DFT results

[PBEsol] NiAg in R-3m, at 1.5 GPa: theoretical band gap = 0.00 eV
[PBE] TiHfCN in P4/mmm, +1.5% biaxial strain parallel to (001): density of states within about 0.2 eV of the Fermi level = 0.301 states/eV per atom, mean Fermi velocity = 6.560 10⁵ m/s, energy relative to the unstrained cell = 9.275 meV/atom, mean in-plane stress, positive in tension = 8.863 GPa
[PBEsol] TaGe in F-43m (remark: doubtful: the cell is unstable against strain in DFT): elastic constant C11 = 105.3 GPa, elastic constant C12 = 94.20 GPa, elastic constant C44 = -14.49 GPa
[PBEsol] ScCu2InO4 in P-3m1, uniaxial strain ε = +2% along [1-100] (remark: doubtful): hole mass (harmonic mean over directions) = 1.445 m_e
[PBEsol] ZnMnSeTe in R-3m, FM state: net magnetic moment = 1.09 μB/atom
[LDA] TiTaO4 in Cmmm, -1% biaxial strain parallel to (100): density of states within about 0.2 eV of the Fermi level = 0.588 states/eV per atom, largest spin moment on one atom = 0.000 μB
[LDA] Li2H2OSe in Pm: mean electron effective mass = 0.32 m_e
[MACE-MPA-0 (machine-learned potential)] NbRuCuAl in Pmmm, +1.6% biaxial strain parallel to (001) (remark: doubtful: it relaxed to a cell whose proportions differ from the given one's by over 8%): volume = 14.9 Å³/atom
[PBE] YLuSe2F2 in R-3m, -1.6% biaxial strain parallel to (0001): hole mass (harmonic mean over directions) = 0.403 m_e, energy relative to the unstrained cell = 5.201 meV/atom, mean in-plane stress, positive in tension = -2.547 GPa
[PBE] scandium tantalate in P2_1, uniaxial strain ε = +0.5% along [100]: energy relative to the unstrained cell = 0.181 meV/atom, uniaxial stress, positive in tension = 1.206 GPa
[PBE] Na6CrAs4 in P6_3mc: largest spin moment on one atom = 0.000 μB
[r2SCAN] CdMnSeTe in Cm (remark: doubtful: it includes the strain energy of another functional's geometry): formation energy = -0.68 eV/atom
[PET-OMat-S (machine-learned potential)] W6GaAl in Pm-3: formation energy = 0.05 eV/atom
[WC] La2MnSiO6 in P4/mmm: net magnetic moment = 0.34 μB/atom
[r2SCAN] rutile manganese dioxide (remark: not the ground state; doubtful: the gap is so narrow that the bands may be crossed or inverted): theoretical band gap = 0.11 eV; vs experiment: band gap 0.26 eV (powder)
[r2SCAN] TiGe in P6_3/mmc: density of states within about 0.2 eV of the Fermi level = 0.255 states/eV per atom, mean Fermi velocity = 3.496 10⁵ m/s, shear modulus (Hill average) = 20.17 GPa, Young's modulus (Hill average) = 56.25 GPa, Poisson's ratio (Hill average) = 0.394
[PBEsol] yttrium niobate in P-4m2: hole mass (harmonic mean over directions) = 1.366 m_e
[PBEsol] Si2CGe in P3m1, +1% biaxial strain parallel to (0001): volume = 15.3 Å³/atom
[PBE] Cd3ZnO4 in Pm-3m: density = 7.479 g/cm³, mean distance to the nearest neighbour = 2.348 Å, lattice constant a = 4.697 Å, mean distance from the Cd site to its 6 nearest neighbours = 2.348 Å
[PET-MAD-S 1.6+D3(BJ) (machine-learned potential)] W3MoS4Se4 in Pm, uniaxial strain ε = -1.5% along [010]: volume = 19.2 Å³/atom
[PBEsol] Hf3Co3Ge2Si in P-62m: volume = 14.4 Å³/atom
[PW91] Ag2HgTiO4 in P-3m1: density of states within about 0.2 eV of the Fermi level = 0.956 states/eV per atom
[r2SCAN] NiCu2Al3 in P4/mmm: density of states within about 0.2 eV of the Fermi level = 0.204 states/eV per atom
[SevenNet-l3i5 (machine-learned potential)] In2NSb in P3m1: volume = 24.9 Å³/atom